First-principles data

1. Mn5Ru (Amm2): RPA@r2SCAN energy of formation 0.03 eV/atom
2. orthorhombic BaSi2, biaxially strained by +1.5% in the (010) plane: r2SCAN meta-GGA volume 30.1 Å³/atom; vs experiment: unstrained BaSi2 (Pnma): volume 29.03 Å³/atom (diffraction)
3. Na3PuO4 (Fmmm), +2.4% biaxial strain in the (001) plane: GGA-PBEsol lowest optical phonon at the zone centre (negative if imaginary) 29.79 cm⁻¹
4. C6H18SSi2 (C2/c), at 4 GPa: DSH calculated smallest direct gap 8.153 eV
5. Ge3SiC4 (P-6m2), +2% uniaxial strain along [11-20]: DFT-LDA mean electron mass 0.34 m_e
6. ordered Zn0.5Hg0.5AsP (P1), ordered, space group C2, 67% unlike pairs: HSE06 hybrid DFT (remark: doubtful) calculated band gap 0.64 eV
7. C10H6Br2AgI4N2 (P-1), at 1 GPa: HSE06+D3(BJ) volume 16.6 Å³/atom
8. Cd3Zn3SSe5 (P3m1): GGA-PBEsol mean electron mass 0.08 m_e
9. ST12 Si: mBJ onset of strong absorption (10 per μm) 2.212 eV, reflectance at 589 nm 49.22 %, refractive index at 589 nm 5.691, extinction coefficient at 589 nm 0.239, refractive index at 193 nm 0.959, extinction coefficient at 193 nm 2.788; vs experiment: Si (Fd-3m): refractive index 3.45 (300 K)
10. beta-WB, biaxially strained by +2.4% in the (001) plane: GGA-PBEsol volume 10.5 Å³/atom; vs experiment: unstrained WB (I41/amd): volume 10.27 Å³/atom (diffraction)
11. Y2C3 (I-43d): PBEsol+SOC density of states within about 0.4 eV of the Fermi level 0.359 states/eV per atom
12. Hf2Nb2WC5 (R3m), biaxially strained by -0.8% in the (0001) plane: HSE06 hybrid DFT calculated band gap 0.00 eV